DFT results

crystal; space group; case; functional; remark; result; experiment
AlB2-type HfB2; P6/mmm; -; r²SCAN-L; -; "a 3.136 Å; unit-cell edge length c 3.504 Å"; a = 3.142, c = 3.477 Å (AlB2 type)
CaZn2N2; P-3m1; -; PBE+D3; -; "a 3.435 Å; unit-cell edge length c 5.961 Å"; a = 3.464, c = 6.01 Å (powder X-ray diffraction)
CsPbI2Br; Pnma; -; r²SCANh; -; "a 9.036 Å; b-axis length 11.702 Å; unit-cell edge length c 8.683 Å"; -
Cs2CdGe3Se8; P212121; -; r²SCAN0; -; calculated E_gap 3.53 eV; band gap = 2.49 eV (orthorhombic)
BaIn2O4; P21/c; on the r2SCAN structure; GLLB-SC; -; calculated E_gap 3.01 eV; band gap = 2.8 eV (monoclinic, powder, diffuse reflectance)
DyNiSb; F-43m; -; r²SCAN+rVV10; 4f levels left out; calculated E_gap 0.42 eV; band gap = 0.13 eV (quoted experiment)
scheelite SrWO4; I41/a; on the r2SCAN structure; G₀W₀@r²SCAN, plus r²SCAN's shift by spin-orbit coupling; -; calculated E_gap 7.03 eV; -
Bi2Mo3O12; P21/c; -; DFT (LDA); -; optical dielectric constant 6.04; -